{"formula": "BiNbO4", "sg": "P2/c, No. 13", "xc": "HSE06", "volume [Å³ per atom]": 13.2, "expt.": "BiNbO4 (P-1): volume = 13.55 Å³/atom (diffraction)"}
{"formula": "NbW4RuC6", "sg": "P-6m2", "xc": "PBEsol", "volume [Å³ per atom]": 10.3}
{"formula": "Ba2Sr3Pd", "sg": "Immm, No. 71", "case": "(001) in-plane biaxial strain of -2.4%", "xc": "MS0", "volume [Å³ per atom]": 50.3}
{"formula": "SrO2", "sg": "Immm, No. 71", "xc": "r²SCAN", "volume [Å³ per atom]": 15.2, "expt.": "SrO2 (I4/mmm): volume = 13.76 Å³/atom (diffraction)"}
{"formula": "Sc2S3", "sg": "C2/c", "xc": "LDA", "volume [Å³ per atom]": 19.8}
{"formula": "Sn4Si3Ge3", "sg": "Cm, No. 8", "xc": "SevenNet-0 (machine-learned potential)", "volume [Å³ per atom]": 27.2}
{"formula": "Ta3Au", "sg": "P4/mmm, No. 123", "xc": "PET-OMAD-S (machine-learned potential)", "volume [Å³ per atom]": 17.4, "expt.": "Ta3Au (Pm-3n): volume = 17.78 Å³/atom (diffraction)"}
{"formula": "PI3", "sg": "P-1, No. 2", "xc": "r2SCAN+D3(BJ)", "volume [Å³ per atom]": 43.8}
{"formula": "HfWGa", "sg": "Imma, No. 74", "xc": "HSE06", "volume [Å³ per atom]": 17.4}
{"formula": "Co2Ni3Ru3", "sg": "Immm", "xc": "HSE06", "remark": "doubtful", "volume [Å³ per atom]": 12.6}
{"formula": "ScSbO3", "sg": "R3m, No. 160", "xc": "HSE06", "volume [Å³ per atom]": 14.9}
{"formula": "BaZrAs2O8", "sg": "C2/m", "xc": "PBEsol", "volume [Å³ per atom]": 15.9}
{"formula": "TiIrCdAl", "sg": "F-43m, No. 216", "xc": "PET-MAD-S 1.6 (machine-learned potential)", "volume [Å³ per atom]": 15.8}
{"formula": "zinc-blende GeC", "sg": "F-43m", "xc": "r²SCAN", "volume [Å³ per atom]": 11.9}
{"formula": "kesterite CuAgZnSnS4", "xc": "MS1", "volume [Å³ per atom]": 21.6}
{"formula": "Pb2MgSnTe4", "sg": "R3m, No. 160", "case": "(11-20) in-plane biaxial strain of -2%", "xc": "r²SCAN", "volume [Å³ per atom]": 31.4}
{"formula": "NbPdAl", "sg": "P6_3/mmc, No. 194", "xc": "r²SCAN", "volume [Å³ per atom]": 15.7}
{"formula": "GaP", "sg": "P6_3/mmc, No. 194", "xc": "PET-OMAD-S (machine-learned potential)", "volume [Å³ per atom]": 16.7, "expt.": "GaP (F-43m): volume = 20.24 Å³/atom (diffraction)"}
{"formula": "GaAlN2", "sg": "P4/mmm, No. 123", "xc": "rMS-RPBEl", "volume [Å³ per atom]": 9.0}
{"formula": "Rb2SrPb2Se4", "sg": "C2/m, No. 12", "xc": "HSE06", "volume [Å³ per atom]": 35.5}
{"formula": "CuAu", "sg": "Pmma, No. 51", "xc": "LDA", "volume [Å³ per atom]": 14.0, "expt.": "CuAu (P4/mmm): volume = 14.39 Å³/atom (diffraction)"}
{"formula": "isoferroplatinum (FePt3)", "xc": "MACE-MPA-0 (machine-learned potential)", "remark": "not the ground state", "volume [Å³ per atom]": 15.0, "expt.": "volume = 14.42 Å³/atom (diffraction)"}
{"formula": "Ba3PtAu2As3", "sg": "R32, No. 155", "xc": "r2SCAN+D3(BJ)", "volume [Å³ per atom]": 26.6}
{"formula": "SrNiSeO6", "sg": "P312", "case": "at 2 GPa", "xc": "r²SCAN", "volume [Å³ per atom]": 12.1}
{"formula": "GaBNP", "sg": "P3m1", "case": "-1.5% biaxial strain in the (10-10) plane", "xc": "PBEsol", "volume [Å³ per atom]": 11.4}
{"formula": "HfSc2B6", "sg": "P6/mmm, No. 191", "xc": "optB86b-vdW", "volume [Å³ per atom]": 9.9}
{"formula": "SiSnO4", "sg": "Cmmm, No. 65", "xc": "r²SCAN", "volume [Å³ per atom]": 9.8}
{"formula": "AuCuZnAl", "sg": "P4mm, No. 99", "xc": "PBEsol", "volume [Å³ per atom]": 14.1}
{"formula": "Zr3SnO", "sg": "Pm-3m, No. 221", "xc": "SCAN+rVV10", "volume [Å³ per atom]": 17.9}
{"formula": "Mg3Zn2Se2Te3", "sg": "R3m", "xc": "HSE06", "volume [Å³ per atom]": 29.0}
{"formula": "CaIrRuGe2", "sg": "I-4m2, No. 119", "xc": "LDA", "volume [Å³ per atom]": 17.4}
{"formula": "LaRhNiGa2", "sg": "I-4m2, No. 119", "xc": "r²SCAN", "volume [Å³ per atom]": 18.2}